DFT results

Within HSE06, PbAs2O6 (P-31m) is found to have a calculated band gap of 3.4 eV.
Measurements on Ni (Fm-3m) find a band gap of 0 eV (a metal, no gap). face-centered cubic nickel was studied in rSCAN, where its calculated band gap equals 0.0 eV.
Measurements on Cd0.2Zn0.8Se (alloy, zincblende, F-43m) find a band gap of 2.37 eV (film, 300 K, spectroscopic ellipsometry). Within LDA, the tetragonal ordered Cd₀.₂Zn₀.₈Se (100) surface (I4̄m2, #119) (8.2 Å film) is found to have a calculated band gap of 1.5 eV.
Within PBE0, CrMoO6 (Pm) is found to have a calculated band gap of 4.1 eV.
Within PBEsol, the orthorhombic ordered Ge₀.₅Si₀.₅O₂ (010) surface (Pmn2₁, #31) (17.3 Å film) is found to have a calculated band gap of 3.0 eV.
monoclinic ordered Sb₂Se₀.₅Te₂.₅ (P2/m, #10) was studied in r2SCAN, where its calculated band gap equals 0.0 eV.
Experimentally, bulk Bi (R-3m) has a smallest direct gap of 0.01 eV (semimetal, gap at L point, approximate). Within LDA, the rhombohedral elemental bismuth (0001) surface (3.9 Å film) is found to have a calculated band gap of 0.5 eV.
The (110) surface of HfSnS4 (Imma) (10.2 Å film) was studied in HSE06@PBE, where its calculated band gap equals 2.0 eV.
When bulk Y (α, P63/mmc) is measured, the band gap is 0 eV (a metal, no gap). Within LDA, the hcp yttrium (0001) surface (13.9 Å film) is found to have a calculated band gap of 0.0 eV.
Experimentally, W0.5Mo0.5Se2 (monolayer, P63/mmc) has an optical gap of 1.63 eV (monolayer, 12 K, photoluminescence). orthorhombic ordered W₀.₅Mo₀.₅Se₂ (Pmma, #51) was studied in PBEsol, where its calculated band gap equals 0.7 eV.
A (110) film of MnGa (about 9 Å thick ({100} on the underlying cubic axes)) was studied in revPBE, where its calculated band gap equals 0.0 eV.
FeAs4 (C2/c) was studied in PBE, where its calculated band gap equals 0.2 eV.
Within PBE, the orthorhombic Ge₅SiW₃ (010) surface (Fmm2, #42) (14.1 Å film) is found to have a calculated band gap of 0.0 eV.
When bulk ZnGeP2 (I-42d) is measured, the band gap is 2.0 eV (single crystal, absorption edge and electroreflectance). The (110) surface of chalcopyrite ZnGeP2 (I-42d) (5.8 Å film) was studied in PBE0@PBE, where its calculated band gap equals 1.4 eV.
As measured, Si0.5Ge0.5 (alloy, amorphous) has an optical gap of 1.43 eV (film, hydrogenated a-Si,Ge:H, about 50 at.% Ge, magnetron sputtered, Tauc plot). the hexagonal ordered Si₀.₅Ge₀.₅ (0001) surface (P6̄m2, #187) (6.5 Å film, hydrogen-capped) was studied in HSE06@PBE, where its calculated band gap equals 1.7 eV.
Within PBE+D3(BJ), an atomically thin sheet of monoclinic pentascandium octachloride (Sc₅Cl₈) (C2/m, #12) (2 layers) is found to have a calculated band gap of 0.0 eV.
the trigonal ordered Hg₀.₅Zn₀.₅S (112̄0) surface (P3m1, #156) (5.9 Å film) was studied in HSE06@PBE, where its calculated band gap equals 2.8 eV.
Within HSE06@PBE, an atomically thin sheet of monoclinic BiSbSeTe₂ (C2/m, #12) (2 layers) is found to have a calculated band gap of 0.7 eV.
K3NaGa6 (I4mm) was studied in PBE, where its calculated band gap equals 0.5 eV.
In the lab, BN (P-6m2) shows an optical gap of 6.1 eV (film, 1 layer, 10 K, deep-UV reflectance and photoluminescence). An atomically thin sheet of hexagonal boron nitride (BN) (P6̄m2, #187) (4 layers) was studied in HSE06, where its calculated band gap equals 5.7 eV.
When SiO2 (amorphous, fused silica) is measured, the band gap is 9.0 eV (298 K). Within PBE0@PBE, monoclinic silicon(IV) oxide (SiO₂) (P2₁, #4) is found to have a calculated band gap of 8.3 eV.
Within PBE, tetragonal BaNb₂O₆Pb (P4/mmm, #123) is found to have a calculated band gap of 0.0 eV.
Experiment gives Ga2AlN3 (alloy, P63mc) a band gap of 4.09 eV (film, photoluminescence peak). Within HSE06@PBE, the (010) surface of Ga2AlN3 (Imm2) (9.5 Å film) is found to have a calculated band gap of 3.3 eV.
Within B3LYP, monoclinic ordered GeSe₀.₅S₁.₅ (Cm, #8) is found to have a calculated band gap of 2.8 eV.